Simulation summary

LiAl(SO3)2·10H2O (P1) by HSE06 hybrid DFT => calculated energy band gap 6.3 eV
B2 Ca1 O6 Tc1 (R-3) by HSE06 hybrid DFT => calculated energy band gap 3.6 eV
La2 O6 Pd1 Si1 (Pnma) by r²SCAN+rVV10 => calculated energy band gap 2.3 eV
Bi1 Cr2 O5 (P212121) by HSE06 hybrid DFT => calculated energy band gap 2.6 eV
K2 Sn1 Zn1 (Cmcm), start: r²SCAN by GW (G0W0 from r²SCAN) => calculated energy band gap 0.8 eV
double perovskite Ba2ZnMoO6 by DD-r²SCANH with spin-orbit coupling => calculated energy band gap 4.2 eV
WReN2 (P-3m1) by r2SCAN meta-GGA => calculated energy band gap 0.0 eV
Hf1 Mn2 Se4 (P4122) by r²SCAN+rVV10 => calculated energy band gap 0.4 eV
B3 N1 O6 (P1) by GW (G0W0 from HSE06) => calculated energy band gap 6.2 eV
P4 Se11 Te1 Ti2 (P1) by r²SCANh => calculated energy band gap 1.8 eV
O1 Zr3 (P-31m) by r2SCAN meta-GGA => calculated energy band gap 0.0 eV
In2SnO5 (P-1), no spin by r²SCAN+rVV10 => calculated energy band gap 1.0 eV
Ca2SbN3 (C2/m) by HSE06 hybrid DFT => calculated energy band gap 2.3 eV
Lu2 O5 Zn2 (P42/m) by r2SCAN meta-GGA => calculated energy band gap 2.9 eV
K2 Li1 O9 Sb3 (P-3) by HSE06 hybrid DFT => calculated energy band gap 4.1 eV
Ni3 O6 Sc1 (R-3) by r2SCAN meta-GGA => calculated energy band gap 1.0 eV
Np1 Pd2 Sb1 (P63/mcm) by r²SCAN+rVV10 => calculated energy band gap 0.0 eV
O3 Sn1 W1 (P21/c) by r²SCAN+rVV10 => calculated energy band gap 0.0 eV
CrSBr (P-3m1) by HSE06 hybrid DFT => calculated energy band gap 1.8 eV; vs experiment: CrSBr (Pmmn): band gap = 1.5 eV (single crystal, direct, approximate value)
orthorhombic perovskite calcium manganite by SCAN => calculated energy band gap 1.7 eV; vs experiment: optical gap = 1.55 eV (at room temperature, from the onset of optical conductivity)
Ca1 Cl6 Sn1 (R-3) by HSE06 hybrid DFT => calculated energy band gap 4.2 eV
Bi3 Sb1 Te6 (P21/m) by G0W0 with spin-orbit coupling => calculated energy band gap 0.6 eV
BiVO4 (BVO) (Ama2) by r²SCANh => calculated energy band gap 4.0 eV
Cr1 Ga8 Ti4 Zn3 (P4/mmm) by DFT (PBEsol) => calculated energy band gap 0.0 eV